First-principles data

HSE12s predicts that AlB2 (space group P6/mmm) (+1% uniaxial strain along [11-20]) has a theoretical band gap of 0.0 eV. DFT-LDA predicts that rutile nickel dioxide has an average DOS within approximately ±0.2 eV of the Fermi level of 0.976 states/eV per atom, a spin polarisation in the vicinity of the Fermi level of -36.09 % and a maximum site-projected spin moment of 0.220 μB. PBEsol+DMFT gives CaRuFeGe2 (space group I-4m2) a theoretical band gap of 0.0 eV. Measurements on Ca2AsI (R-3m) find a volume of 31.10 Å³/atom (diffraction). DFT-LDA predicts that Ca2AsI (space group P3m1) has a volume of 32 Å^3/atom. DFT (PBEsol) predicts that BaCu2O3 (space group Cmmm) has a volume of 15 Å^3/atom. DFT (PBEsol) predicts that Hf2Rh4NiPd (space group Cmmm) has a ΔE_f of -0.7 eV atom⁻¹. DFT (PBEsol) predicts that Zn4Te2SSe (space group Cm) has a mean distance between the zinc site and the 4 closest atoms of 2.510 Å. DFT (PBEsol) gives AuAgPd2In2 (space group P3m1) (+2% biaxial strain in the (0001) plane) a volume of 17 Å^3/atom. r2SCAN meta-GGA gives ScRuCuSn (space group F-43m) a D_calc of 8.334 g/cm3, an average nearest-neighbor distance of 2.770 Å, a cell length a of 6.396 Å and a mean distance between the ruthenium site and the 8 closest atoms of 2.770 Å. HSE06+D3(BJ) predicts that AlTeF (space group P-1) has a volume of 21 Å^3/atom. DFT (PBEsol) gives VNi (space group Pmma) a theoretical band gap of 0.0 eV. HISS+SOC predicts that Ti4ReCo (space group Cmmm) has a volume of 15 Å^3/atom. rVV10 gives C8H8ClNO6 (space group P-1) (at 2 GPa) a theoretical minimum direct energy gap of 2.542 eV. r²SCAN+rVV10 gives PbGe2Cl6 (space group C2/m) (-1% uniaxial strain along [100]) an electron effective mass of 0.53 m_e. MACE-MPA-0 (machine-learned potential) gives TlAsP2S6 (space group P21) a volume of 26 Å^3/atom. SOGGA gives LaIn2BiSe4 (space group P2/m) a wavenumber of the lowest-lying optical phonon at the Brillouin zone centre (negative if imaginary) of 33.15 cm-1, a power reflection coefficient at 589 nm of 48.68 %, a refractive index at a wavelength of 589 nm of 3.912, an extinction coefficient at 589 nm of 2.522, a refractive index at a wavelength of 193 nm of 0.952 and an extinction coefficient at 193 nm of 1.930.